formula & space group & system & theory & remark & result & experiment \\
\hline
vacancy-ordered double perovskite Cs2TeBr6 & Fm-3m & - & DFT-HSE06 & - & volume 39 Å³/atom & volume = 35.71 Å³/atom (diffraction) \\
AsNiO₃ & Pnma & - & PET-OMat-S (machine-learned potential) & not the ground state & volume 11 Å³/atom & - \\
intermetallic ZrMn₆GaSn₅ & P-6m2 & same cell size and shape as ZrMn₆GaPb₅ & optB88-vdW & - & net magnetic moment 1.4 μB/atom & - \\
Y2Ni3AlGe4 & P-4m2 & - & MACE-MPA-0 (machine-learned potential) & - & elastic constant C44 24.15 GPa; Poisson's ratio (Hill average) 0.359; longitudinal speed of sound in a polycrystal 4.824 km/s; transverse speed of sound in a polycrystal 2.260 km/s; elastic Debye temperature 296.3 K & - \\
ScBi₃Sb₂S₉ & P3m1 & - & MACE-MPA-0+D3(BJ) (machine-learned potential) & - & volume 24 Å³/atom & - \\
palladium manganese boride (PdMn₂B) & Cmcm & - & DFT-PBEsol & not the ground state & density 9.104 g/cm³; mean distance to the nearest neighbour 2.152 Å; lattice constant a 3.108 Å; lattice constant b 8.101 Å; lattice constant c 6.581 Å; mean distance from the Mn site to its 2 nearest neighbours 2.105 Å & - \\
intermetallic Hf₂Al & I4/mmm & - & DFT-r2SCAN & - & volume 20 Å³/atom & - \\
B2 CuTi & - & - & DFT (LDA) & without LO-TO splitting & highest zone-center phonon frequency 211 cm-1 & - \\
AgCdHgBSe₄ & I-4 & +3% [100] uniaxial strain, lateral dimensions fixed & DFT-r2SCAN & - & energy relative to the unstrained cell 5.090 meV/atom; uniaxial stress, positive in tension 2.280 GPa & - \\
Fe3Al2Si4 & Cmcm & - & DFT-HSE06 & - & volume 12 Å³/atom & volume = 12.81 Å³/atom (293 K, diffraction) \\
C₄H₁₂Br₄CuN₂ & C2/c & - & rVV10 & - & largest spin moment on one atom 0.432 μB & - \\
Sn₂H₂Cl₄ & P2₁/c & - & rev-vdW-DF2 & doubtful: it includes the strain energy of another functional's geometry & formation energy -0.6 eV/atom & - \\